ordered Mg0.25Cd0.5Hg0.25S0.25Se0.75 (Pm) | MACE-MPA-0 (machine-learned potential) | polycrystalline shear wave velocity 1.661 km/s | Debye characteristic temperature from elastic data 181.6 K
SnHfO3 (Pm-3m) | PBEsol | polycrystalline shear wave velocity 3.195 km/s | Debye characteristic temperature from elastic data 442.1 K
AuCaO2 (C2/m) | r2SCAN | polycrystalline shear wave velocity 2.268 km/s | Debye characteristic temperature from elastic data 313.2 K
Ni2Pt5Co (I4/mmm) | EAM (force field) | polycrystalline shear wave velocity 1.951 km/s | Debye characteristic temperature from elastic data 276.2 K
WTaAs2 (Imm2) | PBEsol | polycrystalline shear wave velocity 2.852 km/s | Debye characteristic temperature from elastic data 371.7 K
B2 RbI | PBEsol | polycrystalline shear wave velocity 1.352 km/s | Debye characteristic temperature from elastic data 129.4 K; vs experiment: RbI (Fm-3m): transverse speed of sound = 1.198 km/s (298 K); RbI (rock salt, Fm-3m): Debye temperature = 107.3 K (295 K, from elastic constants, Hill average of measured single-crystal constants, ultrasonic pulse)
ZrSc2Ba3S5O4 (P1) | PBEsol | polycrystalline shear wave velocity 2.812 km/s | Debye characteristic temperature from elastic data 342.2 K
Ta2Ag3Pd (Pm) | SevenNet-0 (machine-learned potential) | polycrystalline shear wave velocity 1.699 km/s | Debye characteristic temperature from elastic data 221.0 K
Ag2SiSe3 (P2_1/c) | r2SCAN | polycrystalline shear wave velocity 1.592 km/s | Debye characteristic temperature from elastic data 183.3 K
ordered AgAl0.5In0.5O2 (C2/m) | PET-OMAD-S (machine-learned potential) | polycrystalline shear wave velocity 2.501 km/s | Debye characteristic temperature from elastic data 358.5 K
Na2ZnSiSe2S2 (C2) | r2SCAN | polycrystalline shear wave velocity 2.044 km/s | Debye characteristic temperature from elastic data 238.0 K
Pb2KRbS3 (Cm) | PBEsol | polycrystalline shear wave velocity 1.351 km/s | Debye characteristic temperature from elastic data 140.1 K